Calculated properties

* tetragonal Ge₂SiN₄ (space group I4̄2d, #122): LAK calculated smallest valence-to-conduction band gap at the same k-point 3.712 eV
* Mg6Zn2Te7Se (space group Imm2), -0.75% biaxial strain in the (001) plane: LDA conduction-band effective mass 0.25 m0
* orthorhombic Ga₄NP₂As (space group Amm2, #38), P = 8 GPa: PBEsol (remark: doubtful: the result may have an error that comes from the set-up or the analysis) average first-shell bond length around the Ga site 2.149 Å
* cubic perovskite barium ruthenate (space group Pm3̄m, #221), uniaxial strain ε = +1% along [111]: PBEsol (remark: doubtful) N(E) within ~0.2 eV of E_F 0.706 states/eV per atom, largest on-site spin moment 0.602 μB
* trigonal ReMo₃S₅Se₃ (space group P3m1, #156), (0001)-plane biaxial strain: +0.8%: PBE+D3(BJ) strain along the (0001) plane normal -0.286 %
* NiCu3 (space group C2/m): PBEsol lattice constant a 8.286 Å, lattice parameter b 2.506 Å, c 4.324 Å, ρ 9.370 g cm⁻³, average nearest-neighbor distance ⟨d_NN⟩ 2.487 Å, lattice angle β of the conventional cell 100.2 degrees
* ScYAl2O6 (space group P-3m1): SevenNet-0 (machine-learned potential) elastic constant C44 126.8 GPa
* orthorhombic PbTi₂Ba₃O₉ (space group Cmmm, #65): HSEsol calculated energy band gap 2.73 eV
* Hg2SeS (space group P-4m2), -3.6% biaxial strain in the (100) plane: SevenNet-l3i5 (machine-learned potential) (remark: without LO-TO splitting) highest phonon wavenumber at q = 0 (without LO–TO splitting) 227 cm⁻¹
* TiNb2Si6 (space group C222): PET-OMAD-S (machine-learned potential) formation energy -0.66 eV/atom
* orthorhombic ordered Na₀.₂₅Rb₀.₇₅H (space group Pmmm, #47): PET-OMat-S (machine-learned potential) (remark: without LO-TO splitting) highest phonon wavenumber at q = 0 (without LO–TO splitting) 792 cm⁻¹
* trigonal ordered AlP₀.₅As₀.₅ (space group P3m1, #156): LDA lattice constant a 3.911 Å, c 19.15 Å, ρ 3.139 g cm⁻³, average nearest-neighbor distance ⟨d_NN⟩ 2.378 Å, minimum distance from Al to its nearest neighbors 2.353 Å, longest Al–neighbour distance in the first coordination sphere 2.434 Å
* CdCrO2 (space group P4/mmm): vdW-DF-C09 (remark: not the ground state) magnetization M 0.80 μ_B/atom
* hcp Ru (space group P63/mmc), +2.25% biaxial strain in the (0001) plane: r2SCAN (remark: without LO-TO splitting) highest phonon wavenumber at q = 0 (without LO–TO splitting) 265 cm⁻¹
* monoclinic Al₃InCd₂O₈ (space group Cm, #8): MACE-MPA-0 (machine-learned potential) atomic volume 11.8 A^3/atom
* orthorhombic HgCd₃Se₂Te₂ (space group Pmm2, #25), (001)-plane biaxial strain: -1%: MACE-MPA-0 (machine-learned potential) energy relative to the unstrained structure 0.759 meV atom⁻¹, avg. in-plane stress (+ = tension) -0.365 GPa
* Ba2ZrNbO6 (space group P4/mmm): PBEsol N(E) within ~0.2 eV of E_F 0.217 states/eV per atom
* rhombohedral NiTiSi₄ (space group R3̄m, #166), uniaxial strain ε = +1% along [112̄0]: PBEsol N(E) within ~0.2 eV of E_F 0.344 states/eV per atom, energy relative to the unstrained structure 0.721 meV atom⁻¹, uniaxial stress σ (positive in tension) 1.550 GPa
* GeScSbTe₄, 2D form: PBEsol conduction-band effective mass 0.44 m0
* AgAl (space group P4/mmm): PBEsol ρ 6.941 g cm⁻³, average nearest-neighbor distance ⟨d_NN⟩ 2.818 Å, lattice constant a 2.874 Å, c 3.906 Å, Al-site bond length averaged over the 12 nearest neighbours 2.837 Å
* tetragonal copper gallium diselenide (space group P4/mmm, #123), uniaxial strain ε = -1.5% along [001]: PBEsol (remark: doubtful) average strain perpendicular to the loading direction 0.338 %
* B2 cesium chloride, (111)-plane biaxial strain: +1%: PBEsol calculated energy band gap 5.19 eV [measured: unstrained CsCl (Pm-3m): band gap = 8.3 eV]
* rhombohedral Ga₃In₄Sb₇ (space group R3m, #160), 14% unlike-species pairs, R3m ordering: PBEsol formation energy -0.07 eV/atom
* zircon (ZrSiO₄), uniaxial strain ε = +1.5% along [001]: PBE0@PBE calculated smallest valence-to-conduction band gap at the same k-point 7.989 eV
* orthorhombic perovskite potassium niobate: HSE06@PBE calculated smallest valence-to-conduction band gap at the same k-point 4.632 eV
* trigonal Al₄TeSe₂S (space group P3m1, #156), uniaxial strain ε = -1.6% along [11̄00]: HSE06@PBE calculated smallest valence-to-conduction band gap at the same k-point 1.843 eV
* tetragonal Cu₃Pt₂Co₃ (space group P4mm, #99), (001)-plane biaxial strain: -3%: PBE magnetization M 0.70 μ_B/atom
* Zr2NbC3 (space group Immm): PBE atomic volume 12.4 A^3/atom
* NbN (space group Fm-3m), on the lattice of HfN: PW91 Poisson's ratio (Voigt–Reuss–Hill average) 0.307, polycrystalline longitudinal sound velocity 6.726 km s⁻¹, aggregate shear-wave velocity V_S 3.551 km s⁻¹, θ_D^el 520.9 K [measured: unstrained NbN (Fm-3m): Poisson's ratio = 0.26 (sound velocity), Debye temperature = 363 K (calorimetric, heat capacity); unstrained NbN (hexagonal epsilon-NbN, P63/mmc): longitudinal speed of sound = 8.77 km/s (ceramic, 300 K, ultrasonic interferometry), transverse speed of sound = 4.91 km/s (ceramic, 300 K, ultrasonic interferometry)]
* Ca2Pb3Sn3 (space group P-4m2), -0.75% biaxial strain in the (001) plane: PBEsol strain along the (001) plane normal 0.916 %
* NdZn2Si2 (space group I4/mmm), at 4 GPa: LDA magnetization M 0.71 μ_B/atom
* rhombohedral AgNaBrI (space group R3m, #160): PBE+D3(BJ) conduction-band effective mass 0.24 m0